Simulation summary

| crystal | symmetry | case | method | result | observed |
|---|---|---|---|---|---|
| ordered In0.625Ga0.375Te | #156 | lattice parameters set to In5Ga3Se8 values | r2SCAN+D3(BJ) | computed bandgap energy 0.35 eV | - |
| CdI2-type hafnium disulfide | - | - | PBE+D3(BJ) | computed bandgap energy 0.83 eV | band gap 1.96 eV (1T octahedral layered) |
| ordered Hf0.375Ti0.625N | #47 | - | r2SCAN meta-GGA | near-Fermi-level density of states (DOS, window half-width ≈ 0.4 eV) 0.412 states/eV per atom | - |
| Co3Cu | #164 | -1.5% (11-20) biaxial strain | DFT (PBEsol) | strain perpendicular to the (11-20) plane 1.304 % | - |
| Al2NP | R3m | - | DFT (PBEsol) | volume 15.0 Å3/atom | - |
| ordered Sn0.625Si0.375 | #156 | - | PET-OMAD-S (machine-learned potential) | formation enthalpy 0.17 eV per atom | - |
| MoN (molybdenum mononitride) | #186 | - | PET-OMAD-S (machine-learned potential) | energy relative to the NiAs-type phase 308.3 meV atom⁻¹ | - |
| Ge4C | C2/m | - | DFT (PBE) | near-Fermi-level density of states (DOS, window half-width ≈ 0.2 eV) 0.065 states/eV per atom | - |
| ZnInGaTe4 | #5 | -1.5% (001) biaxial strain | LAK | electron effective mass m* 0.24 mₑ | - |
| TiWCN | #160 | 3 GPa | r2SCAN meta-GGA | near-Fermi-level density of states (DOS, window half-width ≈ 0.2 eV) 0.312 states/eV per atom; average v_F 6.544 10⁵ m/s | - |
| ZnO | F-43m | +0.8% uniaxial strain along [111] | HSE06@PBE | computed bandgap energy 2.34 eV | unstrained ZnO (zinc blende, F-43m): band gap 3.27 eV |
| AgTaO3 (silver tantalate) | #167 | - | HSE06@PBE | computed bandgap energy 3.75 eV | - |